Computed values

Compound; Symmetry; Case; experiment; Method; Remark; Result
metallic silver; R-3m, #166; -3% [1-100] uniaxial strain; unstrained Ag (Fm-3m): volume = 17.05 Å³/atom (293 K, diffraction); SCC-DFTB (tight binding); -; volume per atom 19 Å³ per atom
MgGeSn4O6; P4mm, #99; at 1.5 GPa; -; rev-vdW-DF2; -; average electron effective mass 0.32 mₑ
tetragonal palladium difluoride; -; -; density = 5.76 g/cm³ (tetragonal, 298 K), a = 4.96, c = 3.39 Å (rutile, X-ray diffraction); PBEsol; -; "crystallographic density D_x 5.983 g cm⁻³; lattice parameter a 4.814 Å; c-axis lattice parameter 3.458 Å; average Pd-site bond length (6 nearest neighbors) 2.145 Å"
AgCuCd; Imma, #74; -; -; PET-OMat-S (machine-learned potential); -; volume per atom 17 Å³ per atom
ordered Nb0.5Ta0.5P; P-6m2, #187; -1% [1-100] uniaxial strain; -; PET-OMAD-S (machine-learned potential); -; "total energy per atom referenced to zero strain 0.861 meV per atom; uniaxial stress (+ tensile, − compressive) -1.804 GPa"
TaTi3C4; Pm-3m, #221; -; -; rVV10; -; volume per atom 11 Å³ per atom
Cs2AuInI6; P4/mmm, #123; -; -; PBE; -; density of states N(E) averaged over approximately E_F ± 0.2 eV 0.118 states/eV per atom
TaRuRhCo; Pmmm, #47; -; -; PBE; -; volume per atom 14 Å³ per atom
rutile germanium(IV) oxide; -; -; highest zone-centre phonon = 870 cm⁻¹ (rutile, B2g Raman); PBEsol; without LO-TO splitting; highest-frequency Γ mode without LO–TO splitting 817 cm⁻¹
marcasite-type ruthenium diphosphide; Pnnm, #58; +1% [100] uniaxial strain; -; PBEsol; without LO-TO splitting; highest-frequency Γ mode without LO–TO splitting 506 cm⁻¹
ordered WS1.5Se0.5; Cm, #8; -; -; HSE06@PBE; -; computed energy gap 1.3 eV
In2GaYN4; Pm, #6; -; -; LDA; doubtful: it includes the strain energy of another functional's geometry; formation enthalpy -0.7 eV per atom
ordered In0.5Ga0.5N; P3m1, #156; P3m1 site ordering, fraction of unlike pairs = 12%; -; PBEsol; -; volume per atom 13 Å³ per atom
MoW2Se6; -; two-dimensional (2D) nanosheet; -; HSE06@PBE; -; EA 3.2 eV
ordered Ga0.2Al0.8Sb; Imm2, #44; -; Ga0.2Al0.8Sb (alloy, F-43m): band gap = 1.49 eV (300 K, cast ingot, p-type 8.6e17 to 2.8e18 cm-3, optical); PBE0@PBE; -; computed energy gap 2.2 eV
Sr3LuFeO6; R-3c; -; -; PBE+U; -; "lattice parameter a 9.880 Å; c-axis lattice parameter 11.29 Å"
Zr4Co7Ge6; Im-3m, #229; +0.5% [001] uniaxial strain; -; MACE-MPA-0 (machine-learned potential); -; volume per atom 15 Å³ per atom
Pb2Si4CGe5; P3m1, #156; at 3 GPa; -; LDA; -; computed energy gap 0.0 eV
Cd3S2Se; P3m1, #156; -; -; LDA; -; computed minimum direct band gap 0.412 eV
ScNbS4; P2/m, #10; +2.25% biaxial strain parallel to (100); -; LDA; -; density of states N(E) averaged over approximately E_F ± 0.2 eV 0.129 states/eV per atom
RuCoAl2; I4mm, #107; -; -; MACE-MPA-0 (machine-learned potential); -; formation enthalpy -0.6 eV per atom
Ti2HfCN2; Imm2; -1% uniaxial strain along [100]; -; PBEsol; -; "lattice parameter a 3.050 Å; b lattice parameter 4.337 Å; c-axis lattice parameter 9.284 Å; crystallographic density D_x 8.500 g cm⁻³; average nearest-neighbor distance 2.129 Å; shortest bond length from Ti to its first coordination sphere 2.102 Å"
SnSb; P6/mmm; at 1.5 GPa; -; PBEsol+D3(BJ)+SOC; -; "density of states N(E) averaged over approximately E_F ± 0.2 eV 0.514 states/eV per atom; average v_F 13.16 10⁵ m/s"
Pb3HfZr2O9; P3m1, #156; -1.5% biaxial strain parallel to (0001); -; SevenNet-l3i5 (machine-learned potential); -; volume per atom 15 Å³ per atom